First-principles data

| Crystal | Symmetry | System | Theory | Remark | Result | measured |
|---|---|---|---|---|---|---|
| Hf1 S6 Se4 Sn4 | P3m1, #156 | neutral Se vacancy (V_Se) (site 3 of 4), supercell size: 45 atoms, reference: pure elements | rVV10 | - | E_form 0.96 eV | - |
| La3Pt3P2 | Cmcm | - | rev-vdW-DF2 | - | density of states N(E) averaged over approximately E_F ± 0.4 eV 0.479 states/eV per atom | - |
| Al1 Co1 Hf1 | P31m, #157 | neutral Hf-on-Co antisite defect (Hf_Co) (9-fold site), cell size N_atoms = 27 | vdW-DF-cx | - | density of states N(E) averaged over approximately E_F ± 0.4 eV 0.654 states/eV per atom | - |
| Pb3SnS3Se | R3m | (11-20) surface, 8.4 Å film | hybrid DFT (HSE06) | - | electron affinity 3.10 eV | - |
| Ag2 Ca1 F8 Ge1 (0 1 0) | Cmmm, #65 | film thickness 11.4 Å | DFT (LDA) | - | electron affinity 4.76 eV | - |
| SrCoSi | P4/nmm | (100) surface, 3.9 Å film | DFT (LDA) | - | density of states N(E) averaged over approximately E_F ± 0.2 eV 0.747 states/eV per atom | - |
| Au6 Cr1 In1 | P4/mmm, #123 | Fe incorporated on the Cr sublattice (Fe_Cr), 1-in-4 replacement | DFT (r2SCAN) | not the ground state; doubtful: the run may have ended in a false, metastable or unconverged electronic or spin state | substitution energy E_sub 0.73 eV | - |
| As1 B2 N1 | C2, #5 | - | r2SCAN+D3(BJ) | - | computed smallest valence-to-conduction band gap at the same k-point 1.795 eV | - |
| FeNi14Si | P4/mmm | neutral Si-on-Ni antisite (site 3 of 5), 32-atom cell, from the pure elements | PET-OMat-S (machine-learned potential) | - | E_form -1.57 eV | - |
| Al1 Nb1 Ni2 (10-10) | P6_3/mmc, #194 | film thickness 10.4 Å | PET-OMat-S (machine-learned potential) | - | surface energy 2.67 J/m2 | - |
| Cr1 Na3 O4 (1 0 0) | I-42m, #121 | film thickness 5.0 Å | PBEsol+DMFT | - | computed bandgap energy 0.00 eV | - |
| Cu3 Mn3 Se8 | R-3m, #166 | neutral Mn-on-Cu antisite defect (Mn_Cu) (4-fold site), cell size N_atoms = 28 | DFT (r2SCAN) | - | mean outward displacement of first-shell atoms from the defect site 0.046 Å; largest displacement of a host atom 0.056 Å | - |
| C1 V3 Zr3 | Fd-3m, #227 | - | DFT (r2SCAN) | - | density of states N(E) averaged over approximately E_F ± 0.4 eV 1.260 states/eV per atom | - |
| Pt1 Se8 Sn2 Ti1 | P3m1, #156 | neutral Sn vacancy (V_Sn) (site 2 of 2), cell size N_atoms = 36 | BEEF-vdW | doubtful: the moment doesn't fit the electron count, so bands are partly filled on this k-mesh | total magnetization of the cell 1.126 μB; maximum local spin moment 0.135 μB | - |
| Ga1 Pd2 Sn1 Sr1 | P4/nmm, #129 | - | DFT (PBEsol) | - | computed bandgap energy 0.00 eV | - |
| Ba3 Mg2 Zn1 | P4/mmm, #123 | neutral Zn self-interstitial (Zn_i), cell size N_atoms = 24 | DFT (r2SCAN) | - | density of states N(E) averaged over approximately E_F ± 0.4 eV 0.844 states/eV per atom | - |
| Mo1 Ti5 (0 0 1) | P-1, #2 | film thickness 19.8 Å | DFT (LDA) | - | computed bandgap energy 0.00 eV | - |
| Sr2LuBiO6 | P21/c | (010) surface, 11.9 Å film | r2SCAN+D4 | - | computed smallest valence-to-conduction band gap at the same k-point 1.259 eV | - |
| Ga2 Ni1 Rh1 Sr1 | I-4m2, #119 | Co incorporated on the Rh sublattice (Co_Rh), 1-in-5 replacement | DFT (PBEsol) | - | density of states N(E) averaged over approximately E_F ± 0.4 eV 0.483 states/eV per atom | - |
| Ge4 La3 Pd4 | C2/m, #12 | - | hybrid DFT (HSE06) | - | density of states N(E) averaged over approximately E_F ± 0.4 eV 0.493 states/eV per atom | - |
| Ir1 Sb2 Zr6 | P-62m, #189 | As incorporated on the Sb sublattice (As_Sb), 8.33% As substitution | DFT (r2SCAN) | - | lattice constant a 7.848 Å; c-axis length 3.665 Å; average nearest-neighbor distance at the 9-coordinate dopant site 2.929 Å; change in cell volume per atom -0.712 % | - |
| CuGa2Te4 | I-42m | (101) surface, 15.5 Å film | vdW-DF-cx | - | density of states N(E) averaged over approximately E_F ± 0.2 eV 0.572 states/eV per atom | - |
| As1 Mn1 Rh1 | P6_3mc, #186 | - | MS1 | - | density of states N(E) averaged over approximately E_F ± 0.2 eV 0.379 states/eV per atom; spin polarization around the Fermi energy 20.75 %; maximum local spin moment 3.696 μB | As1 Mn1 Rh1 (P-62m): ordered moment 3.55 μB (for Mn, roughly, at 6 K, by neutron diffraction) |
| Pd1 Pt1 Si2 | Pmn2_1, #31 | - | AM05 | doubtful: it includes the strain energy of another functional's geometry | formation energy per atom -0.70 eV per atom | - |
| As4 In7 P3 | Imm2, #44 | neutral As self-interstitial (As_i), cell size N_atoms = 28 | DFT (r2SCAN) | - | largest displacement of a host atom 2.168 Å | - |
| Sc2Ni3Sn2 | R3m | neutral Ni vacancy (8-fold site), 28-atom cell, from the pure elements | DFT (PBEsol) | doubtful: a label or description may not fit the structure that was computed | E_form 1.05 eV | - |
| Ca2 Se4 Sr1 Y1 | P2/m, #10 | neutral Y-on-Ca antisite defect (Y_Ca) (site 1 of 2), cell size N_atoms = 32 | hybrid DFT (HSE06) | - | density of states N(E) averaged over approximately E_F ± 0.4 eV 0.245 states/eV per atom | - |
| Ni1 Ru2 (0 0 1) | Cmcm, #63 | film thickness 4.2 Å | PET-OMat-S (machine-learned potential) | - | surface energy 2.25 J/m2 | - |
| NiAg2Cu4 | Cm | - | DFT (r2SCAN) | - | formation energy per atom 0.14 eV per atom | - |
| Ni2 Ru1 W1 | I-4m2, #119 | Au incorporated on the Ru sublattice (Au_Ru), 1-in-8 replacement | SevenNet-0 (machine-learned potential) | - | substitution energy E_sub 0.86 eV | - |
| rock-salt AgBr (1 1 0) | Fm-3m, #225 | film thickness 14.0 Å | DFT (PBEsol) | - | computed smallest valence-to-conduction band gap at the same k-point 0.690 eV | bulk AgBr (phase not stated): smallest direct gap 4.44 eV (4.2 K, exciton peak plus binding energy, optical absorption) |
| Hf3ZrSe3Te5 | P3m1 | neutral Se vacancy (site 1 of 3), 48-atom cell | rev-vdW-DF2 | - | density of states N(E) averaged over approximately E_F ± 0.4 eV 0.287 states/eV per atom | - |